Within LDA, paraelectric SbSI (+2.4% uniaxial strain parallel to [010]) is found to have a V/N of 27.8 A^3/atom. Measurements on unstrained SbSI (Pnma) find a volume of 29.73 Å³/atom (diffraction).
A sheet of C1 Nb2 O2 was studied in PBE+SOC, where its work function equals 5.67 eV.